Zn2CaNSb (Pmmm, no. 47), at a pressure of 4.5 GPa by GGA-PBEsol => longest distance from Ca to its first shell of neighbours 2.431 Å, change in volume -5.045 %
CsSc2P2 (I4/mmm) by GGA-PBEsol => volume 29.4 Å³/atom
IrMnSi (Pnma, no. 62) by LDA (VWN) => calculated band gap 0.00 eV
TaSi2 (Fm-3m, no. 225) by GGA-PBE => volume 18.6 Å³/atom; vs measured: TaSi2 (P6422): volume 14.47 Å³/atom (diffraction)
ZnTe by DFT-LDA => Poisson's ratio (Hill average) 0.296, longitudinal speed of sound in a polycrystal 3.898 km/s, transverse speed of sound in a polycrystal 2.099 km/s, elastic Debye temperature 232.7 K; vs measured: Poisson's ratio 0.3 (isotropic average of measured elastic constants), longitudinal speed of sound 3.8 km/s (298 K), Debye temperature 225 K (from low-temperature elastic constants, on a single crystal)
CuPt-type In0.5Ga0.5P by GGA-PBEsol => lowest optical phonon at the zone centre (negative if imaginary) 62.95 cm⁻¹
ZrHfIn2Si2 (P-3m1, no. 164), at a pressure of 6 GPa by GGA-PBE => volume 18.5 Å³/atom
rutile TiO2 by GW (G₀W₀@PBE) => calculated smallest direct gap 3.169 eV; vs measured: smallest direct gap 3.2 eV (rutile)
ordered Ge0.5Si0.5O2 (Cmmm, no. 65), +2.4% [100] uniaxial strain by SevenNet-l3i5 (machine-learned potential) => energy relative to the unstrained cell 6.930 meV/atom, uniaxial stress, positive in tension 10.28 GPa
BiAgCl4, atomically thin sheet, lattice fixed to that of NaBiCl4 by HSE06@PBE => calculated band gap 3.06 eV
In3Au3N2Sb2 (P4mm, no. 99), at a pressure of 0.5 GPa by GGA-PBEsol => change in volume -0.763 %
MoZrO5 (Pm, no. 6), (010) plane strained biaxially by +1% by CHGNet 0.3.0+D3(BJ) (machine-learned potential) => volume 14.2 Å³/atom